DFT results

| Formula | Symmetry | Case | Method | Remark | Average volume per atom [Å³ per atom] | lab value |
|---|---|---|---|---|---|---|
| orthorhombic F | Cmce | - | MACE-MPA-0+D3(BJ) (machine-learned potential) | doubtful: it relaxed to a cell whose proportions differ from the given one's by over 8% | 18.6 | - |
| triclinic Ag1 Al1 As1 Au1 S4 | P1 | - | HISS | doubtful: it relaxed to a cell whose proportions differ from the given one's by over 8% | 23.0 | - |
| cubic Hf1 Si1 | F-43m | - | DFT (PBEsol) | - | 26.8 | Hf1 Si1 (Pnma): volume 16.97 Å³/atom (diffraction) |
| low quartz (SiO2) | - | pressurized to 1.5 GPa | PET-OMAD-S (machine-learned potential) | - | 12.3 | SiO2 (P3221) at ambient pressure: volume 12.56 Å³/atom (diffraction) |
| NbPt6Ga | P4/mmm | - | DFT (PBEsol) | - | 15.1 | - |
| tetragonal Ag1 K1 O1 | P4/nmm | - | DFT-LDA | - | 15.8 | Ag1 K1 O1 (I-4m2): volume 22.20 Å³/atom (diffraction) |
| orthorhombic H4 K3 Pd2 Rb1 | Amm2 | - | DFT (PBEsol) | - | 20.8 | - |
| tetragonal Nb1 Se4 Y1 | I41/a | - | MACE-MPA-0+D3(BJ) (machine-learned potential) | - | 24.8 | - |